Calculated properties

| Formula | Space group | Method | Remark | ΔHf [eV atom⁻¹] | experiment |
|---|---|---|---|---|---|
| RuMoNb₆ | I4/mmm | HSE06 | doubtful: it includes the strain energy of another functional's geometry | -0.21 | - |
| TiZrHf₆N₂ | Fm-3m | PBEsol | - | -0.76 | - |
| ZrSe | Cmcm | HSE06 | - | -1.46 | - |
| SbSe2 | R-3m | PET-OMat-S (machine-learned potential) | doubtful: it includes the strain energy of another functional's geometry | -0.14 | - |
| ZrTa5NiGe2 | Amm2 | PBEsol | - | -0.33 | - |
| Ca₃PCl₃ | Pm-3m | LDA | - | -2.21 | - |
| ordered In₀.₇₅Al₀.₂₅As | Amm2 | PBEsol | - | -0.23 | - |
| In₂Pd₃La | P6₃/mmc | PET-OMAD-S (machine-learned potential) | - | -0.70 | - |
| Al₂Cu₄Ni | Cm | PBEsol | - | -0.22 | - |
| Zn₂CdMgO₄ | I-4m2 | HSE06 | - | -1.59 | - |
| HfAg₂Rb₂Te₄ | C222 | PET-OMat-S (machine-learned potential) | - | -0.77 | - |
| tetragonal YOCl | P4/nmm | optB88-vdW | doubtful: it includes the strain energy of another functional's geometry | -3.50 | formation enthalpy -1005 kJ/mol (powder, 298 K, solution calorimetry in 4 N HCl) |